## tetragonal tin mercury sulfide (Sn$_2$HgS$_3$) (I4/mmm)
DFT (LDA) results
V/N: 22 Å³/atom

## CuPtO3 (Cmmm)
DFT-PBEsol results
V/N: 11 Å³/atom

## orthorhombic iron aluminum selenide (FeAlSe$_3$) (Cmc2$_1$)
SevenNet-l3i5 (machine-learned potential) results
remark: doubtful: it relaxed to a cell whose proportions differ from the given one's by over 8%
V/N: 20 Å³/atom

## Cd3HgS4 (R3m)
DFT-r2SCAN results
V/N: 26 Å³/atom

## monoclinic C$_6$H$_{18}$Si$_2$Te (C2/c)
r2SCAN+D3(BJ) results
V/N: 11 Å³/atom

## monoclinic intermetallic Au$_2$CuSn$_4$ (C2/m), under 2 GPa
DFT-r2SCAN results
V/N: 22 Å³/atom

## CuNi2InSb (P3m1)
vdW-DF-cx results
V/N: 16 Å³/atom

## rhombohedral NiAl (nickel monoaluminide) (R$\bar{3}$m)
PET-OMat-S (machine-learned potential) results
V/N: 13 Å³/atom
measured: NiAl (Pm-3m): volume = 11.96 Å³/atom (diffraction)

## rhombohedral intermetallic Sr$_4$Pd$_2$Au (R3m), R3m configuration, 50% heteroatomic pairs
DFT-PBEsol results
V/N: 29 Å³/atom

## Se (P42/mnm), at 4 GPa
DFT (LDA) results
V/N: 21 Å³/atom
measured: Se (P21/c) at ambient pressure: volume = 30.28 Å³/atom (diffraction)

## tetragonal GdSH (P4/nmm), under 4 GPa
BEEF-vdW results
V/N: 15 Å³/atom

## Ca4WSnO8 (P4/mmm)
MACE-MPA-0 (machine-learned potential) results
V/N: 14 Å³/atom

## monoclinic ordered Cd$_{0.5}$Hg$_{0.25}$Zn$_{0.25}$S (Pm), Pm configuration, 62% heteroatomic pairs
DFT-r2SCAN results
V/N: 24 Å³/atom

## tetragonal intermetallic PdIn$_5$ (P4/mmm)
r2SCAN+rVV10 results
V/N: 25 Å³/atom

## Nb3TiN3 (Immm)
DFT-r2SCAN results
V/N: 12 Å³/atom

## rhombohedral bismuth (R$\bar{3}$m), uniaxially strained by -1.5% along [11$\bar{2}$0]
DFT-r2SCAN results
V/N: 37 Å³/atom
measured: unstrained Bi (R-3m): volume = 35.39 Å³/atom (diffraction)

## rock-salt mercury telluride
DFT-HSE06 results
V/N: 28 Å³/atom
measured: HgTe (F-43m): volume = 33.70 Å³/atom (diffraction)

## GeH2ClI (Pna21), at 8 GPa
r2SCAN+D3(BJ) results
V/N: 17 Å³/atom

## Sc4AsTeSeS (Imma), Imma order with 50% unlike pairs
DFT (LDA) results
V/N: 20 Å³/atom

## C3H2F6O4S2 (P21), at 4 GPa
rVV10 results
V/N: 10 Å³/atom
measured: C3H2F6O4S2 (P21) at ambient pressure: volume = 13.13 Å³/atom (294 K, diffraction)

## Zr2V3Cr (R-3m)
PET-OMat-S (machine-learned potential) results
V/N: 16 Å³/atom

## orthorhombic intermetallic MoOs$_3$ (Pmmn), +0.75% isotropic strain within the (100) plane
DFT-PBEsol results
V/N: 14 Å³/atom

## Y12AlSn3 (P4/mmm)
r2SCAN-L results
V/N: 28 Å³/atom

## trigonal intermetallic NiRh$_2$Ti$_3$ (P$\bar{3}$m1)
DFT-r2SCAN results
V/N: 14 Å³/atom

## orthorhombic CoC$_4$N$_2$H$_4$Br$_2$ (Cmmm)
rVV10 results
V/N: 12 Å³/atom

## tetragonal BaMgPH (P4/nmm)
WC results
V/N: 21 Å³/atom

## cubic intermetallic Fe$_4$CoRh (F$\bar{4}$3m)
DFT-PBEsol results
V/N: 11 Å³/atom

## cubic cesium lithium yttrium iodide (Cs$_2$LiYI$_6$) (Fm$\bar{3}$m)
DFT-r2SCAN results
V/N: 43 Å³/atom

## Mg3In2Pb3 (Immm)
SG4 results
V/N: 25 Å³/atom

## tetragonal CaPdBN (P4/nmm), +2% isotropic strain within the (110) plane
rMS-RPBEl results
V/N: 14 Å³/atom

## InAl3N3Sb (Cm)
MACE-MPA-0 (machine-learned potential) results
V/N: 17 Å³/atom

## AuPSe2 (Pm)
r2SCAN+D3(BJ) results
V/N: 25 Å³/atom